Calculated properties

According to DFT-PBEsol, AgScSe$_{2}$ (P3m1, #156) (at the lattice parameters of ScAgS$_{2}$) has a calculated electronic band gap of 0.66 eV. According to HISS, AlCuIr (Imma, #74) (at the lattice parameters of CoCuAl) has a calculated electronic band gap of 0.00 eV. According to rVV10, CH$_{3}$N$_{3}$O$_{2}$S (P$\bar{1}$, #2) has an electron effective mass of 4.62 m_0. According to DFT-PBEsol, CdSeTe$_{3}$Zn$_{3}$ (Amm2, #38) has a lowest ω$_{opt}$(Γ) (< 0 if imaginary) of 26.29 1/cm. At the DFT-HSE06 level, F$_{4}$K$_{2}$Mn (Fmmm, #69) (at the lattice parameters of Rb$_{2}$MnF$_{4}$) shows a total magnetic moment per atom of 0.00 Bohr magnetons per atom. At the sX-LDA level, CsNaSeTe (P3m1, #156) shows an electron effective mass of 0.35 m_0. According to DFT-HSE06, AlFe$_{2}$Hf (Fm$\bar{3}$m, #225) ([110] axis strained uniaxially by +1%) has a total magnetic moment per atom of 0.25 Bohr magnetons per atom. According to MACE-MPA-0 (machine-learned potential), Ti2ZnGa3 (Cmmm) (remark: without LO-TO splitting) has a maximum zone-center phonon frequency (no LO-TO splitting) of 228 1/cm. At the DFT-PBEsol level, FO$_{2}$RbSe (P2$_{1}$/m, #11) (remark: doubtful) shows an electron effective mass of 1.07 m_0. According to optPBE-vdW, AgCuMgSe$_{4}$Si (I$\bar{4}$, #82) has a formation energy of -0.52 eV atom⁻¹. According to PET-OMat-S (machine-learned potential), VFe2Al (Fm-3m) has a lowest ω$_{opt}$(Γ) (< 0 if imaginary) of 237.4 1/cm. At the TM level, Mg3ZnN2O (P4/mmm) shows a formation energy of -1.15 eV atom⁻¹. According to DFT-HSE06, AlBaCa$_{2}$ (Cmcm, #63) (at the lattice parameters of BaCa$_{2}$Sn) has a bulk modulus B$_{0}$ of 19 GPa. According to DFT-r2SCAN, IrMo$_{2}$Pt$_{5}$ (Amm2, #38) ((001)-plane biaxial strain: +1%) has a longest Mo–X distance (X = first-shell neighbor) of 2.805 Å and a lattice strain Δd/d$_{0}$ of the (001) planes of -0.856 %. At the DFT-PBEsol level, Al$_{3}$BNP$_{3}$ (Cm, #8) ((010)-plane biaxial strain: +2%) shows a volume per atom of 16.0 Å³/atom. According to r2SCAN+rVV10, Ba$_{2}$O$_{6}$SnTi (Fm$\bar{3}$m, #225) (remark: doubtful) has a hole eff. mass (directional harmonic avg.) of 1.135 m_0. According to HSE06+D3, CH$_{8}$AsN$_{3}$O$_{4}$ (P2$_{1}$/c, #14) (external pressure of 2 GPa) has a volume per atom of 8.5 Å³/atom. When CH8AsN3O4 (P21/c) at ambient pressure is measured, the volume is 9.58 Å³/atom (295 K, diffraction). At the r2SCAN+D3(BJ) level, C$_{6}$H$_{16}$ClIN$_{2}$Zn (C2/c, #15) (external pressure of 2 GPa) shows a lowest ω$_{opt}$(Γ) (< 0 if imaginary) of 27.50 1/cm. According to PBEsol+DMFT, NPdSSc (P4/mmm, #123) (at the lattice parameters of ScNiNS) has a largest long-lived d-shell local moment in the paramagnetic state of 0.050 μB, a largest unscreened (instantaneous) d-shell local moment of 0.902 μB and a ratio of the quasiparticle effective mass to the band mass of 1.067. At the rVV10 level, Np$_{2}$Te$_{5}$ (P4$_{2}$/nmc, #137) (remark: doubtful: the k-mesh, or the interpolation on it, may be too coarse) shows a maximum spin magnetic moment on a single atom of 3.412 μB. At the PET-OMat-S (machine-learned potential) level, BiIn$_{3}$Pd$_{2}$ (Fmm2, #42) shows a lowest ω$_{opt}$(Γ) (< 0 if imaginary) of 54.58 1/cm. According to DFT-HSE06, MnP-type IrSi ([010] axis strained uniaxially by +4.5%) has a calculated electronic band gap of 0.00 eV. According to DFT-PBEsol, CrMn$_{4}$Nb$_{5}$ (P4/mmm, #123) has a volume per atom of 13.9 Å³/atom. According to DFT-r2SCAN, MgSe$_{2}$Sn (P4/mmm, #123) (at the lattice parameters of MgPbSe$_{2}$) has a mean density of states in a window of roughly ±0.2 eV centred on E$_{F}$ of 0.035 states/eV per atom.